First-principles data

inverse perovskite InLa3N, biaxial ε∥ = +1.5%, (001) plane by DFT (PBEsol) => V/N 26.6 Å^3/atom [experiment: unstrained InLa3N (Pm-3m): volume 26.96 Å³/atom (diffraction)]
Pd4TiGe3 [I4/mmm, tetragonal] by BEEF-vdW => V/N 16.1 Å^3/atom